First-principles data

PBEsol run on Nb1 W4 in I4/mmm finished: density of states within about 0.2 eV of the Fermi energy = 0.350 states/eV per atom
PET-OMat-S (machine-learned potential) run on TiWO5 in I4mm finished: atomic volume = 18.0 Å³ per atom
rev-vdW-DF2 run on wurtzite AlP finished: conduction-band effective mass = 0.32 m0
PBEsol run on Au1 Gd2 Sb4 in P-4m2 finished: density of states within about 0.2 eV of the Fermi energy = 0.527 states/eV per atom, spin polarisation of the electronic states near the Fermi level = -17.26 %, maximum spin magnetic moment on a single atom = 6.752 Bohr magnetons
PBE run on O6 Pb2 Sn1 Ti1 in P4/mmm finished: atomic volume = 13.4 Å³ per atom
LDA run on Co1 Fe2 Pd1 in P4/mmm finished: magnetization M = 1.73 μ_B/atom
r²SCAN run on Ta5NbV2C8 in P2/m, +1.5% uniaxial strain along [100] finished: density of states within about 0.4 eV of the Fermi energy = 0.377 states/eV per atom, energy difference ΔE with respect to the unstrained lattice = 3.926 meV atom⁻¹, uniaxial stress (tension positive) = 7.892 GPa
PBE+U run on ordered W₀.₅Mo₀.₅S₂, two-dimensional crystal finished: calculated electronic band gap = 1.56 eV
RPBE+D3(BJ) run on Al3PAs2 in Cmc21 (remark: doubtful) finished: conduction-band effective mass = 0.32 m0
MACE-MPA-0 (machine-learned potential) run on Li2TaNbO6 in C2/c finished: atomic volume = 12.6 Å³ per atom
r²SCAN run on cubic perovskite CaTiO₃ finished: lowest optical-branch frequency at the BZ center (negative for an imaginary mode) = -129.8 cm-1, ε_∞ (isotropic average) = 5.580, long-wavelength refractive index n_∞ averaged over polarisation directions = 2.362, double refraction (n_e − n_o) = 0.000; vs measured: CaTiO3 (Pnma): electronic permittivity = 6 (from n squared); CaTiO3 (perovskite, Pnma): refractive index = 2.38 (at 589 nm, mean index), size of the birefringence = 0.017 (at 589 nm)
LDA run on S5 Ta1 V1 in Pm, at 1 GPa finished: calculated electronic band gap = 0.00 eV
PBE run on Ge1 Ni1 Pd1 Si1 in Pmn2₁, +0.5% biaxial strain in the (100) plane finished: a-axis lattice constant = 3.313 Å, b = 5.756 Å, unit-cell parameter c = 6.076 Å, density = 7.620 g/cm³, mean nearest-neighbor separation = 2.410 Å, shortest Pd–neighbor distance in the first coordination shell = 2.464 Å
SevenNet-l3i5 (machine-learned potential) run on ordered Ta₀.₄Nb₀.₆N in P-6m2, -2.4% biaxial strain in the (0001) plane finished: energy difference ΔE with respect to the unstrained lattice = 32.04 meV atom⁻¹, mean in-plane normal stress in the tension-positive convention = -20.45 GPa
PET-OMat-S (machine-learned potential) run on bct In finished: atomic volume = 27.5 Å³ per atom; vs measured: volume = 26.02 Å³/atom (diffraction)
non-SCC DFTB+LJ (tight binding) run on Mo1 S2, two-dimensional crystal, +0.8% uniaxial strain in its plane, at right angles to a shortest lattice vector (remark: without LO-TO splitting) finished: highest phonon wavenumber at q = 0 (without LO–TO splitting) = 725 cm-1
PW91 run on As2 Ga1 In2 Sb1 in P3m1 finished: density of states within about 0.2 eV of the Fermi energy = 0.071 states/eV per atom
PBEsol run on LiFePO4 in Pnma, -2% biaxial strain in the (001) plane (remark: not the ground state) finished: magnetization M = 0.57 μ_B/atom; vs measured: unstrained LiFePO4 (orthorhombic olivine, Pnma): saturation moment per atom = 0.6286 μB (single crystal, in a saturating field, 5 K, pulsed-field magnetization)
PBE run on ordered Ge₀.₂₅Si₀.₇₅ in P3m1, on the lattice of SnSi3 (remark: without LO-TO splitting) finished: highest phonon wavenumber at q = 0 (without LO–TO splitting) = 421 cm-1; vs measured: Ge0.25Si0.75 (diamond-type random alloy, Fd-3m): highest zone-centre phonon = 502 cm⁻¹ (film, 300 K, Raman scattering)
PBEsol run on scheelite-type AgTcO4 in I41/a, +3% uniaxial strain along [001] (remark: doubtful) finished: harmonic mean of the directional hole effective masses = 2.201 m0
RPBE run on post-perovskite CaIrO₃, +1% biaxial strain in the (001) plane, other dimensions held finished: density of states within about 0.2 eV of the Fermi energy = 0.595 states/eV per atom, spin polarisation of the electronic states near the Fermi level = -9.32 %, maximum spin magnetic moment on a single atom = 0.309 Bohr magnetons
LDA run on Al1 In2 N3 in Cmc2₁, at 20 GPa finished: calculated E_g (direct) = 0.840 eV
PET-MAD-S 1.6 (machine-learned potential) run on Ba1 Se3 Zr1 in P6₃/mmc finished: atomic volume = 28.9 Å³ per atom
PBE run on TiZr2Al in R-3m, -1.6% uniaxial strain along [11-20] finished: average strain perpendicular to the loading direction = 0.721 %